{"compound": "Bi2RuFeO6", "space_group": "R3", "system": "biaxial ε_∥ = +2.4%, (0001) plane", "method": "DFT-PBE", "remark": "not the ground state", "volume per atom [Å³ per atom]": 13.0}
{"compound": "K2LiOs2O6", "space_group": "R-3", "method": "AM05", "volume per atom [Å³ per atom]": 13.8}
{"compound": "Sr2Ni2Al", "space_group": "Fdd2", "method": "DFT-PBE", "volume per atom [Å³ per atom]": 22.7}
{"compound": "Li2MgMn3O8", "space_group": "R-3m", "system": "biaxial ε_∥ = -0.8%, (0001) plane", "method": "DFT-PBE", "volume per atom [Å³ per atom]": 10.0}
{"compound": "TiCrAlC", "space_group": "P3m1", "system": "+1.5% uniaxial strain along [0001]", "method": "SevenNet-0 (machine-learned potential)", "volume per atom [Å³ per atom]": 12.5}
{"compound": "MgZn4O5", "space_group": "R3m", "method": "SevenNet-0 (machine-learned potential)", "volume per atom [Å³ per atom]": 12.4}
{"compound": "BaAgAs", "space_group": "P63/mmc", "system": "biaxial ε_∥ = +3%, (10-10) plane", "method": "DFT-PBEsol", "volume per atom [Å³ per atom]": 28.1, "measured": "unstrained BaAgAs (P63/mmc): volume = 27.32 Å³/atom (diffraction)"}
{"compound": "Al3PAs2", "space_group": "I-4m2", "method": "DFT (LDA)", "volume per atom [Å³ per atom]": 21.7}
{"compound": "TaNbP2", "space_group": "C2", "method": "DFT-PBEsol", "volume per atom [Å³ per atom]": 15.5}
{"compound": "GaSc4N5", "space_group": "I4/m", "method": "PET-OMat-S (machine-learned potential)", "volume per atom [Å³ per atom]": 11.3}
{"compound": "TaNbC2", "space_group": "P-6m2", "method": "DFT-PBE", "volume per atom [Å³ per atom]": 13.3}
{"compound": "Sr2HfSnS6", "space_group": "C2/m", "system": "external pressure of 1.5 GPa", "method": "DFT-PBE", "volume per atom [Å³ per atom]": 23.8}